* (100)-oriented CoNiGeSi surface (space group No. 4), 9.0 Å slab: MACE-MPA-0 (machine-learned potential) surface formation energy 1.0 J m⁻²
* (001)-oriented rocksalt muriate of potash surface (space group No. 225), 18.7 Å slab: SevenNet-l3i5 (machine-learned potential) surface formation energy 0.1 J m⁻²; vs experiment: surface energy = 0.11 J/m² (single crystal, (001) face, 298 K, in air, cleavage)
* Cs4NaLiGa2Cl12 (space group No. 160): PBE+D3(BJ) theoretical electronic band gap 3.3 eV
* (010)-oriented Sb4S3Te3 surface (space group No. 12), 6.1 Å slab: PET-OMAD-S (machine-learned potential) surface formation energy 0.4 J m⁻²
* WMoO6 (space group No. 103), neutral tungsten monovacancy, 32 atoms/cell: PBEsol (remark: doubtful) largest local magnetic moment (spin contribution) 0.998 μ_B
* anti-NiAs-type niobium(III) nitride: PBE cell volume per atom 11 Å³ per atom; vs experiment: volume = 10.55 Å³/atom (diffraction)
* FeCoNi (space group No. 107): PBEsol formation energy per atom 0.0 eV/atom
* Sc2Co2SnSi (space group No. 42): PBEsol cell volume per atom 16 Å³ per atom
* In3GaSe4 (space group Pm), sheet, 1 layer: PBE+D3(BJ) formation energy per atom -0.4 eV/atom
* ScGaAlN3 (space group No. 44), neutral gallium monovacancy, 30 atoms/cell: r2SCAN+rVV10 (remark: doubtful: the moment doesn't fit the electron count, so bands are partly filled on this k-mesh) cell spin magnetic moment 1.82 μ_B, largest local magnetic moment (spin contribution) 0.279 μ_B
* (11-20)-oriented wurtzite gallium monoarsenide surface (space group No. 186), 6.0 Å slab: WC (remark: doubtful: it includes the strain energy of another functional's geometry) surface formation energy 0.6 J m⁻²; vs experiment: GaAs (F-43m): surface energy = 0.76 J/m² ((110) face, fracture surface energy)
* beta-Ga2O3 (space group C2/m), (100) surface, 11.9 Å film: r2SCAN IP 7.4 eV
* Li3In (space group No. 139), neutral lithium monovacancy (site 2 of 2), 32 atoms/cell: r2SCAN DOS within ~0.4 eV of EF 0.375 states/eV per atom
* (010)-oriented copper germanium selenide surface (space group No. 9), 17.9 Å slab: r2SCAN IP 4.9 eV
* WMoSe4 (space group C2/m), sheet, 2 layers: PBE+D3(BJ) EA 3.8 eV
* BiSbSeTe2 (space group No. 160): GLLB-SC theoretical electronic band gap 0.2 eV
* BiInSe3 (space group No. 12): PET-OMat-S+D3(BJ) (machine-learned potential) cell volume per atom 27 Å³ per atom
* Ca2PbF6 (space group P-3m1), (10-10) surface, 7.0 Å film: PBE theoretical smallest direct gap 5.000 eV
* Sc3In2N5 (space group No. 139): SevenNet-l3i5 (machine-learned potential) incompressibility 191 GPa
* MgZnO2, (11-20) film, about 8 Å thick ({110} on the underlying cubic axes), with Ni for the outermost Mg: PBE largest local magnetic moment (spin contribution) 1.556 μ_B
* (11-20)-oriented PdNiSi surface (space group No. 156), 5.9 Å slab: SevenNet-0 (machine-learned potential) surface formation energy 1.3 J m⁻²
* (100)-oriented bct elemental tin surface (space group No. 139), 9.9 Å slab: PBE electron work function 4.2 eV; vs experiment: Sn (I41/amd): work function = 4.4 eV ((100) face)
* (111)-oriented vacancy-ordered double perovskite dicesium tin hexaiodide surface, 20.0 Å slab: r2SCAN+D3(BJ)-ATM EA 5.4 eV
* (10-10)-oriented iron palladium surface (space group No. 194), 4.6 Å slab: SevenNet-0 (machine-learned potential) surface formation energy 1.4 J m⁻²